| formula | symmetry | case | method | remark | electron affinity [eV] | experimental value |
|---|---|---|---|---|---|---|
| Ti2LaKO6(100) slab | I-42m | d_slab = 8.3 Å | PBE | - | 3.69 | - |
| cubic diamond (C) | - | (110)-oriented surface, hydrogen-terminated film, 3.8 Å thick | r2SCAN | - | 0.70 | - |
| 4H-SiC | P63mc | (10-10) surface, 8.1 Å film, hydrogen-capped | PBE | - | 2.28 | - |
| Mo2WS6 | Cm | two-dimensional structure, layer count 3 | r²SCAN+D3(BJ) | doubtful | 4.36 | - |
| In4TeSe2S | Cm | two-dimensional structure, 1-layer | HSE06@PBE | doubtful | 3.95 | - |
| ZrHf2S6 | C2/m | two-dimensional structure, layer count 2 | SCAN | - | 5.29 | - |
| Ta2O5 | Cmmm | (010) surface, 19.5 Å film | HSE06@PBE | - | 3.98 | Ta2O5 (phase not stated): electron affinity 3.3 eV |
| ordered InSe0.5S0.5 | P3m1 | two-dimensional structure, 1-layer | PBE+D3(BJ) | doubtful | 4.36 | - |
| Ge3Sb6SeS2Te9 | - | two-dimensional structure | LDA | doubtful | 4.91 | - |
| AgCl | - | (001)-oriented film, with a thickness of about 11 Å | PBE0@PBE | - | 3.64 | - |
| wurtzite MgSe | P63mc | (10-10) surface, 14.6 Å film | HSE06@PBE | - | 3.31 | - |
| InGaO3(10-11) slab | R-3 | d_slab = 8.6 Å | HSE06@PBE | - | 5.04 | - |
| Zn2PI | R3m | two-dimensional structure, layer count 3 | rev-vdW-DF2 | doubtful: the result may have an error that comes from the set-up or the analysis | 3.31 | - |
| zinc-blende ZnS | F-43m | (110) surface, 17.1 Å film | PBEsol | - | 3.78 | electron affinity 3.8 eV ((110) face, photoemission ionisation energy minus band gap) |
| WRuO4 | P-421m | (001) surface, 5.7 Å film | r2SCAN | - | 4.90 | - |
| Pb2SnSe2Te | Imm2 | (010) surface, 6.2 Å film | PBEsol | - | 3.35 | - |
| ordered In0.5Al0.5N(100) slab | Pmn21 | d_slab = 9.9 Å | HSE06@PBE | - | 3.94 | - |
| ordered Ge0.75Si0.25(11-20) slab | P3m1 | hydrogen-terminated film, 9.9 Å thick | HSE06 | - | 3.12 | - |
| ZnO | - | (100)-oriented film, thickness ≈ 11 Å, Mg substituted for the outermost Zn | PBEsol | - | 3.89 | - |
| BiAl3AsSb(11-20) slab | P3m1 | d_slab = 4.3 Å | HSE06 | - | 3.38 | - |
| ordered Sn0.25Ge0.75I2 | R-3m | two-dimensional structure, layer count 3 | r²SCAN+rVV10 | - | 3.83 | - |
| ordered Hf0.75Ti0.25S2 | P-3m1 | two-dimensional structure, 1-layer | PBE+D3(BJ) | - | 5.51 | - |
| ordered ZnS0.5Se0.5(010) slab | Pmc21 | d_slab = 13.4 Å | PBEsol | - | 3.95 | - |
| ordered In0.5Ga0.5S | R3m | two-dimensional structure, layer count 4 | LDA | doubtful | 5.50 | - |